Simulation summary

compound; space group; system; functional; remark; result; observed
ScLuO3; R3; -; DFT-r2SCAN; -; "directionally averaged hole effective mass (harmonic mean) 1.381 mₑ; energy relative to the ordered R32 structure -11.09 meV per atom"; -
CuBS2; I-42d; under biaxial strain of -2.4% in the (001) plane; GLLB-SC; -; directionally averaged hole effective mass (harmonic mean) 0.702 mₑ; -
GeSiO4; P2_1/c; lattice parameters set to SnSiO4 values; DFT-PBEsol; doubtful; directionally averaged hole effective mass (harmonic mean) 0.460 mₑ; -
C; Fd-3m; under biaxial strain of -2% in the (001) plane; DFT-PBE; -; "directionally averaged hole effective mass (harmonic mean) 0.335 mₑ; strain energy E_s 17.68 meV per atom; average of the two in-plane principal stresses (tension taken as positive) -24.72 GPa"; C (diamond, Fd-3m): hole mass = 1.1 m_e (single crystal, 1e+16 carriers per cm³, 300 K, type IIb, p-type, optical)
LaAlZrO5; Amm2; P = 6 GPa; MS2; doubtful; directionally averaged hole effective mass (harmonic mean) 4.562 mₑ; -
ScBi2FeO6; R3; under biaxial strain of -2% in the (0001) plane; DFT-PBE; doubtful; directionally averaged hole effective mass (harmonic mean) 3.138 mₑ; -
HfZr2S3Se3; P3m1; -; rev-vdW-DF2; -; directionally averaged hole effective mass (harmonic mean) 0.287 mₑ; -
CdHg2Zn3Te6; Cm; -; DFT-PBEsol; doubtful: the gap is so narrow that the bands may be inverted; directionally averaged hole effective mass (harmonic mean) 0.078 mₑ; -
tetragonal rutile-type SnO2; -; -; RPBE; -; directionally averaged hole effective mass (harmonic mean) 1.511 mₑ; -
Mg4SnSiO8; F-43m; under biaxial strain of +3% in the (001) plane; DFT-r2SCAN; doubtful; directionally averaged hole effective mass (harmonic mean) 3.225 mₑ; -
AgCuCl2; R3m; -; DFT-PBEsol; -; "directionally averaged hole effective mass (harmonic mean) 0.940 mₑ; c11 45.55 GPa; c12 39.56 GPa; c13 47.74 GPa; c33 82.50 GPa"; -
Mg2MnSe3; C2/m; +1% biaxial strain in the (100) plane; DFT-PBEsol; -; "directionally averaged hole effective mass (harmonic mean) 0.497 mₑ; maximum local spin moment 4.219 Bohr magnetons; strain energy E_s 1.601 meV per atom; average of the two in-plane principal stresses (tension taken as positive) 1.317 GPa"; -
MgSnO2; P4mm; on the lattice of CdSnO2; rev-vdW-DF2; -; directionally averaged hole effective mass (harmonic mean) 1.164 mₑ; -
Sr3HfZr2O9; P4/mmm; uniaxial [001] strain of -1%; DFT-r2SCAN; doubtful; directionally averaged hole effective mass (harmonic mean) 1.260 mₑ; -
HfZrSe4; -; sheet, +2.4% uniaxial strain in its plane, at right angles to a shortest lattice vector, other dimensions held; DFT-PBEsol; -; "directionally averaged hole effective mass (harmonic mean) 0.163 mₑ; strain energy E_s 4.584 meV per atom; in-plane uniaxial stress (+ tensile, − compressive) 1.586 N/m"; -
WMoS2Se2; P-6m2; +0.75% uniaxial strain along [1-100]; GFN1-xTB (tight binding); -; "directionally averaged hole effective mass (harmonic mean) 1.035 mₑ; strain energy E_s 0.496 meV per atom; uniaxial stress (tension positive) 1.158 GPa"; -
Na6S5O; P3; -; WC; doubtful; directionally averaged hole effective mass (harmonic mean) 2.275 mₑ; -
InGa3Al2P6; Cm; -; DFT-PBE; -; directionally averaged hole effective mass (harmonic mean) 0.247 mₑ; -
K2PtBr4; P4/mmm; under biaxial strain of +2.4% in the (001) plane; DFT-r2SCAN; doubtful; directionally averaged hole effective mass (harmonic mean) 3.913 mₑ; -
MgZn4O5; P3m1; -; DFT-r2SCAN; -; directionally averaged hole effective mass (harmonic mean) 0.846 mₑ; -
wurtzite-derived ZnSiN2; -; uniaxial [001] strain of -3%; DFT-PBEsol; -; "directionally averaged hole effective mass (harmonic mean) 1.046 mₑ; strain energy E_s 11.72 meV per atom; uniaxial stress (tension positive) -11.62 GPa"; -
SnGeS2; Pmn21; +3.6% shear strain between [001] and [100]; DFT (LDA); -; directionally averaged hole effective mass (harmonic mean) 0.309 mₑ; -
NaAgO; I4/mmm; -; DFT-r2SCAN; -; directionally averaged hole effective mass (harmonic mean) 3.007 mₑ; -
TiSiC2; R3m; -; DFT-r2SCAN; -; directionally averaged hole effective mass (harmonic mean) 1.368 mₑ; -
rhombohedral LaAlO3; R-3c; +1.6% biaxial strain in the (0001) plane; optB88-vdW; doubtful; directionally averaged hole effective mass (harmonic mean) 1.116 mₑ; -
InAl3N4; Cm; -; DFT (LDA); doubtful; directionally averaged hole effective mass (harmonic mean) 0.822 mₑ; -
Hf3ZrO8; P-42m; biaxially strained by +1% in the (001) plane, cell otherwise fixed; PW91; doubtful; directionally averaged hole effective mass (harmonic mean) 1.540 mₑ; -
Ge4P2BrCl; -; sheet; DFT-PBEsol; doubtful; directionally averaged hole effective mass (harmonic mean) 0.693 mₑ; -
cuprite (Cu2O); -; biaxially strained by +2.4% in the (001) plane, cell otherwise fixed; DFT-r2SCAN; -; "directionally averaged hole effective mass (harmonic mean) 0.546 mₑ; average of the two in-plane principal stresses (tension taken as positive) 5.512 GPa"; unstrained Cu2O (cuprite, Pn-3m): hole mass = 0.58 m_e
TiSn2SiO8; P3m1; -; MS2; -; directionally averaged hole effective mass (harmonic mean) 3.175 mₑ; -
Ta2O5; C2/m; under biaxial strain of -1% in the (100) plane; DFT-PBE; -; "directionally averaged hole effective mass (harmonic mean) 1.283 mₑ; strain energy E_s 1.802 meV per atom; average of the two in-plane principal stresses (tension taken as positive) -1.367 GPa"; -
ScGaN2; P3m1; -; RPBE; doubtful; directionally averaged hole effective mass (harmonic mean) 0.742 mₑ; -